{"formula": "Co2MnAl4", "sg": "I4mm", "xc": "r²SCAN", "remark": "not the ground state; doubtful", "ρ [g cm⁻³]": 5.281, "mean distance to the closest neighbouring atom [Å]": 2.463, "lattice constant a [Å]": 2.707, "lattice constant c [Å]": 24.09, "mean distance d_avg of the 12 nearest atoms from the Mn site [Å]": 2.538}
{"formula": "SrCu2O2", "sg": "#141", "lab value": "density = 5.51 g/cm³ (single crystal, direct density measurement), a = 5.48, c = 9.82 Å", "xc": "GGA-PBEsol", "remark": "doubtful", "ρ [g cm⁻³]": 5.705, "lattice constant c [Å]": 9.779}
{"formula": "Fe2Ru9Au", "sg": "P4/mmm", "xc": "r²SCAN", "remark": "doubtful", "ρ [g cm⁻³]": 12.32, "mean distance to the closest neighbouring atom [Å]": 2.638, "lattice constant a [Å]": 3.803, "lattice constant c [Å]": 11.36, "mean distance d_avg of the 12 nearest atoms from the Au site [Å]": 2.738}
{"formula": "Sc2Sn3", "sg": "Immm", "xc": "r²SCAN", "ρ [g cm⁻³]": 6.042, "mean distance to the closest neighbouring atom [Å]": 2.975, "lattice constant a [Å]": 4.135, "cell length b [Å]": 7.245, "lattice constant c [Å]": 8.185, "average first-shell bond length around the Sn site [Å]": 3.060}
{"formula": "V4Te3Se5", "sg": "#6", "xc": "r²SCAN", "ρ [g cm⁻³]": 6.300, "mean distance to the closest neighbouring atom [Å]": 2.489, "lattice constant a [Å]": 6.130, "cell length b [Å]": 3.428, "lattice constant c [Å]": 12.32, "lattice parameter β (conventional cell) [deg]": 91.92}
{"formula": "CdIn2O4", "sg": "R3m", "lab value": "CdIn2O4 (spinel, Fd-3m): density = 6.92 g/cm³ (powder)", "xc": "HSE", "ρ [g cm⁻³]": 6.958, "mean distance to the closest neighbouring atom [Å]": 2.156, "lattice constant a [Å]": 6.502, "lattice constant c [Å]": 63.53, "average first-shell bond length around the In site [Å]": 2.176}
{"formula": "LaPdAl", "sg": "#12", "xc": "r²SCAN", "ρ [g cm⁻³]": 6.482, "mean distance to the closest neighbouring atom [Å]": 2.660, "lattice constant a [Å]": 11.57, "cell length b [Å]": 4.493, "lattice constant c [Å]": 5.436, "lattice parameter β (conventional cell) [deg]": 99.24}
{"formula": "Ag2Cd3Sn", "sg": "#12", "xc": "r²SCAN", "ρ [g cm⁻³]": 8.956, "mean distance to the closest neighbouring atom [Å]": 2.988, "lattice constant a [Å]": 9.793, "cell length b [Å]": 4.321, "lattice constant c [Å]": 6.162, "lattice parameter β (conventional cell) [deg]": 107.2}